DFT results

Crystal & Space group & System & Functional & Result & experiment \\
\hline
Li$_{6}$SbBi & R-3m & +1% equibiaxial strain in (0001), other strain components zero & r2SCAN & reciprocal of the direction-averaged inverse hole effective mass 0.252 m_0; E(ε) − E(0) 0.766 meV atom⁻¹; half-trace of the in-plane stress tensor (compression negative) 0.956 GPa & - \\
TlBiSe2 & R-3m & - & PET-OMAD-S (machine-learned potential) & volume 29 Å³ per atom & - \\
HfGe$_{2}$SiO$_{8}$ & C2 & - & PBE & m$_{e}$* 0.63 m_0 & - \\
Ta$_{2}$LiNaO$_{6}$ & R3 & -4.5% [11-20] uniaxial strain & PBE & volume 11 Å³ per atom & - \\
Sc3AlO6 & R-3 & - & r2SCAN & calculated VBM–CBM gap 4.6 eV & - \\
NbLiNaO$_{2}$ & P3m1 & - & PBE & formation energy from the elements -1.7 eV atom⁻¹ & - \\
Zr3Ti3C2N4 & Cm & +1% uniaxial strain along [010] & r2SCAN & volume 11 Å³ per atom & - \\
Bi & P6$_{3}$/mmc & - & PBE+D3(BJ) & volume 30 Å³ per atom & Bi (R-3m): volume 35.38 Å³/atom (diffraction) \\
K2NiF4-type HfSr$_{2}$O$_{4}$ & - & at a pressure of 4 GPa & PBE & lowest ω$_{opt}$(Γ) (< 0 if imaginary) 60.18 cm-1; one-third of the trace of the high-frequency dielectric tensor 4.078 & - \\
MnBr$_{2}$ & - & sheet, under an in-plane biaxial strain of +1% & PBEsol & lowest ω$_{opt}$(Γ) (< 0 if imaginary) 86.56 cm-1 & - \\
Bi$_{2}$SnTe$_{4}$ & - & sheet & r2SCAN & average two-dimensional elastic modulus E$_{2D}$ 76.88 N/m & - \\
TiGe$_{2}$O$_{6}$ & C2 & (001)-plane biaxial strain: +1.5% & PBEsol & maximum first-shell Ti–neighbour separation r$_{max}$ 1.809 Å; out-of-plane strain normal to (001) -0.482 % & - \\